Computed values

| Compound | Symmetry | System | expt. | Method | Formation energy [eV/atom] |
|---|---|---|---|---|---|
| Mg-W-Rh compound MgWRh₂ | Fm-3m, No. 225 | - | - | DFT (r2SCAN) | -0.1 |
| CaMoN3 | C2/m | - | - | DFT (r2SCAN) | -0.8 |
| Sr3GeO | Pnma | - | - | DFT (r2SCAN) | -1.6 |
| Pr2InH2 | I4/mmm | - | - | DFT (r2SCAN) | -0.7 |
| sapphire (aluminum oxide) | - | no spin | Al2O3 (corundum (α), R-3c): formation enthalpy -399.09 kcal/mol (298 K) | DFT (r2SCAN) | -3.3 |
| Mg3MoO6 | R-3 | - | - | DFT (r2SCAN) | -2.6 |
| cementite-type tricobalt carbide | - | - | formation enthalpy 3.95 kcal/mol, or 0.0428 eV/atom (298 K) | DFT (r2SCAN) | 0.2 |
| Nb-Mo compound Nb₂Mo | I4/mmm, No. 139 | - | - | DFT (r2SCAN) | -0.1 |
| titanium chromium carbide TiCrC₂ | P6₃/mmc, No. 194 | - | - | DFT (r2SCAN) | -0.4 |
| yttrium nickel boride Y₂Ni₃B₆ | Cmmm, No. 65 | - | - | DFT (r2SCAN) | -0.6 |
| CuGePSe | R3m, No. 160 | - | - | DFT (r2SCAN) | -0.2 |
| copper cadmium indium selenide Cu₂CdIn₂Se₅ | C222₁, No. 20 | - | - | DFT (r2SCAN) | -0.6 |
| Nb3AsTe3 | P63/m | - | - | DFT (r2SCAN) | -0.6 |
| 8H-zinc sulphide | - | - | ZnS (F-43m): formation enthalpy -206 kJ/mol (298 K, thermochemical tables) | DFT (r2SCAN) | -1.0 |
| barium magnesium germanide BaMg₃Ge₂ | C2/m, No. 12 | - | - | DFT (r2SCAN) | -0.5 |
| Hf-Sn compound HfSn | P2₁3, No. 198 | - | - | DFT (PBEsol) | -0.3 |
| magnesium iridium beryllium boride Mg₂Ir₅BeB₂ | P4/mbm, No. 127 | - | - | DFT (r2SCAN) | -0.6 |
| barium bismuth phosphide Ba₆BiP₃ | P2₁/m, No. 11 | - | - | r2SCAN+rVV10 | -1.2 |
| zirconium sulfide Zr₂S | P6₃/mmc, No. 194 | - | - | DFT (r2SCAN) | -1.2 |
| RbY(SeO₃)₂ | Pnma, No. 62 | - | - | DFT (r2SCAN) | -1.9 |
| Zn₂GaO₂N | P6₃mc, No. 186 | - | - | r2SCAN+rVV10 | -1.4 |
| yttrium manganese carbide YMnC₂ | Cmcm, No. 63 | - | - | DFT (r2SCAN) | -0.3 |
| Cs2MgSn | Cmcm | - | - | DFT (r2SCAN) | -0.3 |
| rock-salt barium monoxide | Fm-3m, No. 225 | - | formation enthalpy -548 kJ/mol (298.15 K) | DFT (r2SCAN) | -2.8 |
| AgCdAlTe3 | I-42d | - | - | DFT (r2SCAN) | -0.5 |
| CuAu-I ordered InGaAs₂ | - | - | - | r2SCAN+rVV10 | -0.4 |
| La-Ga compound La₃Ga₈ | Immm, No. 71 | - | - | DFT (r2SCAN) | -0.7 |
| yttrium cobalt carbide YCoC | P4₂/mmc, No. 131 | - | - | DFT (r2SCAN) | -0.4 |